Calculated properties

[PBEsol] BiS2 in C2/m: shortest interatomic distance = 2.058 angstrom
[r2SCAN] Mo3InTe3 in P63/m (remark: without LO-TO splitting): top zone-centre optical mode = 279 cm⁻¹
[PBEsol] NaLi₃H₈N₄ in I-4, neutral vacant H site (site 2 of 2), 32 atoms/cell (remark: doubtful): largest single-site spin moment (m_max) = 0.233 Bohr magnetons
[PBEsol] In₂CdSnO₄ in Pmm2, neutral In-on-Sn antisite, 32-atom supercell, referenced to the pure elements: E_form = 0.07 eV
[MACE-MPA-0 (machine-learned potential)] Co4GeSi3 in R3, neutral Si-on-Co antisite (next to 6 Co, 1 Ge and 6 Si), 32-atom cell, from the pure elements: E_form = 2.90 eV
[PBEsol] PdNi₂ in P-3m1: cell volume per atom = 12.0 Å³/atom
[PBEsol] Hf5Zr in P-6m2: elastic constant C33 = 203.3 GPa, elastic constant C44 = 46.29 GPa
[non-SCC DFTB (tight binding)] silicon carbide(11-20) in P3m1, 7.7 Å thick film: specific surface energy = 2.45 J m⁻²; vs expt.: SiC (phase not stated): mean surface energy = 2.8 J/m² (ceramic)
[revPBE] molybdenum mononitride in P6₃/mmc: density of states within about 0.4 eV of the Fermi energy = 0.446 states/eV per atom
[LDA] zinc-blende cuprous chloride in F-43m: cell volume per atom = 18.1 Å³/atom; vs expt.: volume = 19.90 Å³/atom (diffraction)
[PBE] In₂PAs in P-4m2, neutral vacant As site, 32-atom supercell, referenced to the pure elements: E_form = 2.29 eV
[r2SCAN] PtNiSi₂ in Pm: lattice parameter a = 4.834 angstrom, cell length b = 3.321 angstrom, lattice constant c = 9.736 angstrom